DFT results

VMo (Imma) by DFT (r2SCAN) → resistivity at 300 K 8.1 μΩ cm
Ta3Ge4Si2 (C222) by DFT-PBEsol → resistivity at 300 K 45.9 μΩ cm
RhCu2Ga (P4/mmm) by DFT (r2SCAN) → resistivity at 300 K 10.9 μΩ cm
Mg3Cu2In (P4/mmm), same cell size and shape as Mg3Pd2In by DFT (r2SCAN) → resistivity at 300 K 6.5 μΩ cm
Y2Pt2Ni (Immm) by DFT-PBEsol → resistivity at 300 K 82.0 μΩ cm
ScZr3 (Pmm2), same cell size and shape as YZr3 by DFT (r2SCAN) → resistivity at 300 K 68.5 μΩ cm
LaAlGe (P6/mmm), on the lattice of LaGaGe by DFT (r2SCAN) → resistivity at 300 K 47.1 μΩ cm [measured: unstrained LaAlGe (body-centred tetragonal, LaPtSi type, I41md): resistivity = 68 μΩ cm (single crystal, 300 K)]
CdSc2ZrO (P4/mmm), same cell size and shape as MgSc2ZrO by DFT-PBEsol → resistivity at 300 K 26.2 μΩ cm
Ru3Cu2Al5 (P2/m) by DFT-PBEsol → resistivity at 300 K 12.4 μΩ cm
YAuCuSi2 (I-4m2) by DFT-PBEsol → resistivity at 300 K 12.3 μΩ cm
MgTiNiCu (F-43m) by DFT-PBEsol → resistivity at 300 K 27.8 μΩ cm
TiMoSi4 (F222) by DFT (r2SCAN) → resistivity at 300 K 25.3 μΩ cm
LaHfN2 (R-3m) by DFT-PBEsol → resistivity at 300 K 15.8 μΩ cm
PdInSn (P6_3mc) by DFT (r2SCAN) → resistivity at 300 K 14.1 μΩ cm
BaCaCd2Ag2 (P-3m1), same cell size and shape as BaCaAu2Ag2 by DFT-PBEsol → resistivity at 300 K 24.0 μΩ cm
TiIr7 (Fm-3m) by DFT-PBEsol → resistivity at 300 K 7.9 μΩ cm
Y2ScAg (P4mm), same cell size and shape as Y2ScZn by DFT-PBEsol → resistivity at 300 K 69.7 μΩ cm
CaRu2Zn2B (P4/mmm) by DFT (r2SCAN) → resistivity at 300 K 52.8 μΩ cm
ZrHf2C2 (Immm) by DFT (r2SCAN) → resistivity at 300 K 24.3 μΩ cm
CoPdGe2Si2 (R-3m) by DFT-PBEsol → resistivity at 300 K 21.4 μΩ cm
Ti3Mo (Immm), same cell size and shape as V3Mo by DFT-PBEsol → resistivity at 300 K 32.9 μΩ cm
WPd2 (Immm) by DFT (r2SCAN) (remark: doubtful) → resistivity at 300 K 17.2 μΩ cm
PtRh (R-3m) by DFT-PBEsol → resistivity at 300 K 6.8 μΩ cm
RuCoNiAl3 (P4mm) by DFT (r2SCAN) → resistivity at 300 K 9.0 μΩ cm
Hf3TiCN2 (I4mm) by DFT-PBEsol → resistivity at 300 K 36.1 μΩ cm
Ta2TiMoP4 (P3m1) by DFT (r2SCAN) (remark: doubtful) → resistivity at 300 K 59.9 μΩ cm
Ta2NbMo3 (P4/mmm) by DFT-PBEsol → resistivity at 300 K 4.5 μΩ cm
NbZrTa2N4 (Pmm2) by DFT-PBEsol → resistivity at 300 K 23.5 μΩ cm
HfNbCGa (P6_3mc) by DFT (r2SCAN) → resistivity at 300 K 23.6 μΩ cm
Y2Pt3PdSi2 (P3m1), same cell size and shape as Y2Pt3PdGa2 by DFT (r2SCAN) → resistivity at 300 K 22.4 μΩ cm
Pt2CuAl6 (P-3m1) by DFT (r2SCAN) → resistivity at 300 K 8.3 μΩ cm
AuPt3 (Pmmm) by DFT-PBEsol → resistivity at 300 K 10.8 μΩ cm